First-principles data

[PET-OMat-S (machine-learned potential)] wurtzite BN, (112̄0) plane strained biaxially by +1%: volume = 6.1 Å³/atom [expt.: unstrained BN (F-43m): volume 5.91 Å³/atom (diffraction)]
[GFN1-xTB (tight binding)] Ge₇C (P4̄3m, No. 215): volume = 21.3 Å³/atom
[MACE-MPA-0 (machine-learned potential)] Al3As2Sb (I-4m2), +1.5% uniaxial strain along [001]: volume = 25.3 Å³/atom
[PET-MAD-S 1.6 (machine-learned potential)] HfWO₅ (Pm, No. 6): volume = 13.5 Å³/atom
[CHGNet 0.3.0 (machine-learned potential)] CuGaS₂ (P4/mmm, No. 123), uniaxial [001] strain of +3%: volume = 16.7 Å³/atom [expt.: unstrained CuGaS2 (I-42d): volume 18.75 Å³/atom (diffraction)]
[PET-OMAD-S+D3(BJ) (machine-learned potential)] BiInO3 (Pnma), +2% biaxial strain in the (001) plane: volume = 13.6 Å³/atom [expt.: unstrained BiInO3 (Pnma): volume 13.99 Å³/atom (diffraction)]
[DFT (PBE)] Mg₃Ru₂ (P4₁32, No. 213), (001) plane strained biaxially by +0.5%: volume = 16.9 Å³/atom [expt.: unstrained Mg3Ru2 (P4132): volume 16.63 Å³/atom (diffraction)]
[SevenNet-0 (machine-learned potential)] CdCuSSe (R3m, No. 160): volume = 19.0 Å³/atom
[r²SCAN+D4] CdZn₃S₄ (P3m1, No. 156), (101̄0) plane strained biaxially by -0.75%: volume = 20.5 Å³/atom
[DFT (PBE)] PbSnS2 (R-3m): volume = 25.9 Å³/atom
[DFT (PBE)] cubic BaSnO3 (Pm-3m), started as Pm-3m: volume = 14.5 Å³/atom [expt.: volume 13.87 Å³/atom (diffraction)]
[DFT (PBEsol)] Zn₅STe₄ (R3m, No. 160), (0001) plane strained biaxially by +1.2%: volume = 26.6 Å³/atom
[GFN1-xTB (tight binding)] WMo₂S₆ (Cm, No. 8) (remark: doubtful: it relaxed to a cell whose proportions differ from the given one's by over 8%): volume = 17.3 Å³/atom
[DFT (PBEsol)] zinc-blende SiGe (F-43m): volume = 21.2 Å³/atom
[DFT (PBE)] MgPbPt6O8 (Pm-3): volume = 12.5 Å³/atom
[PET-OMat-S (machine-learned potential)] Cd3Se2Te (P3m1): volume = 32.0 Å³/atom
[CHGNet 0.3.0+D3(BJ) (machine-learned potential)] HfZr₃O₈ (Amm2, No. 38), uniaxial [010] strain of +1.5%: volume = 11.4 Å³/atom
[DFT (PBE)] K (Im3̄m, No. 229): volume = 73.7 Å³/atom [expt.: volume 71.77 Å³/atom (66 K, diffraction)]
[DFT (PBE)] HfZr₅Ti₄Si₆ (Amm2, No. 38): volume = 17.5 Å³/atom
[DFT (PBE)] inverse spinel Cd2SnO4 (Imma): volume = 14.5 Å³/atom [expt.: Cd2SnO4 (Pbam): volume 12.51 Å³/atom (diffraction)]
[optB88-vdW] Cu₃PAs (P6̄m2, No. 187): volume = 18.0 Å³/atom
[PET-OMAD-S (machine-learned potential)] HgZnTe₂ (R3m, No. 160): volume = 31.2 Å³/atom
[PBE+D4] Cu₂O (Fm3̄m, No. 225): volume = 11.3 Å³/atom [expt.: Cu2O (Pn-3m): volume 12.97 Å³/atom (diffraction)]
[rVV10] 1T-Sc₂CCl₂: volume = 18.3 Å³/atom
[Stillinger-Weber (force field)] Cd5Zn2SSe6 (R3m), +4.5% biaxial strain in the (10-10) plane: volume = 27.3 Å³/atom
[PET-OMAD-S (machine-learned potential)] In₄PN₃ (P4̄3m, No. 215): volume = 17.7 Å³/atom
[SevenNet-l3i5 (machine-learned potential)] MnCu₇Sb₄ (Amm2, No. 38): volume = 16.7 Å³/atom
[rigid-ion Morse (force field)] K2NiF4-type Sr₂ZrO₄, (001) plane strained biaxially by -4.5%: volume = 14.8 Å³/atom
[PET-OMAD-S (machine-learned potential)] Zr₃Ni₃Sb₄ (I4̄3d, No. 220), external pressure of 2.5 GPa: volume = 18.0 Å³/atom [expt.: Zr3Ni3Sb4 (I-43d) at ambient pressure: volume 18.60 Å³/atom (295 K, diffraction)]
[DFT (PBEsol)] GaTaCGe (P3m1): volume = 15.8 Å³/atom
[DFT (PBEsol)] GdZnPO (R-3m), -0.5% uniaxial strain along [1-100]: volume = 16.4 Å³/atom
[DFT (PBEsol)] TiCrC₂ (R3̄m, No. 166), (0001) plane strained biaxially by +0.8%: volume = 9.0 Å³/atom